Computed values

ordered Sn0.5Ge0.5O2 (space group No. 119) / r²SCAN / volume per atom: 12.0 Å³/atom
Fe2Pd4CuPt (space group Cmmm), at 8 GPa / EAM (force field) / volume per atom: 13.0 Å³/atom
MgZn3Se3Te (space group Amm2) / GAM / volume per atom: 27.1 Å³/atom
Si3C (space group No. 156) / WC / volume per atom: 14.6 Å³/atom
β-tellurium(VI) oxide / WC / volume per atom: 11.5 Å³/atom; vs experiment: volume = 11.35 Å³/atom (diffraction)
MoN2 (molybdenum dinitride) (space group No. 194), uniaxial [11-20] strain of -2.4% / r²SCAN / volume per atom: 9.3 Å³/atom
AlCoRhNi (space group No. 47) / N12 / volume per atom: 11.9 Å³/atom
Hf2Ta3MoC6 (space group No. 164) / GGA-PBEsol / volume per atom: 11.2 Å³/atom
Sr2Sb2O2S3 (space group No. 12), +1.2% equibiaxial strain in (001) / GGA-PBEsol / volume per atom: 21.6 Å³/atom
MgY2B6 (space group P6/mmm) / r2SCAN+SOC / volume per atom: 11.4 Å³/atom
orthorhombic ruthenium diboride / vdW-DF-cx / volume per atom: 8.9 Å³/atom; vs experiment: volume = 8.97 Å³/atom (diffraction)
NiPt5Cu4Ga2 (space group C2/m), at 8 GPa / HSE / volume per atom: 13.0 Å³/atom
Ga4B2As3Sb3 (space group No. 156), +1% equibiaxial strain in (0001) / B1WC / volume per atom: 22.4 Å³/atom
ordered Sc0.5In0.5N (space group No. 156), 4 GPa / GGA-PBEsol / volume per atom: 14.4 Å³/atom
RbTlCuAuI4 (space group C2), -0.5% uniaxial strain along [100] / r²SCAN / volume per atom: 39.8 Å³/atom
ordered InP0.5As0.25Sb0.25 (space group No. 115) / r²SCAN / volume per atom: 28.6 Å³/atom